Simulation summary

| Compound | Space group | Case | Method | Remark | Result | expt. |
|---|---|---|---|---|---|---|
| Cd2SSe(001) slab | Pmmn, #59 | film 7.8 angstroms in thickness | hybrid DFT (HSE06) | - | computed smallest direct gap 0.772 eV | - |
| GaAgTe2 | I-42d, #122 | Ta(Ag), site fraction 1/8 | DFT-PBEsol | - | computed largest energy gap near the Fermi level 0.233 eV; computed energy gap between occupied and unoccupied states 0.000 eV | undoped GaAgTe2 (I-42d): band gap 1.32 eV |
| Pt3Mo7W2 | Pm, #6 | - | rVV10 | - | electronic density of states near the Fermi level (within about 0.4 eV) 0.828 states/eV per atom | - |
| Pd2Te2SeS | - | Br(Se) in a sheet, site fraction 1/4 | vdW-DF-cx | doubtful: it includes the strain energy of another functional's geometry | energy of substitution 0.0 eV | - |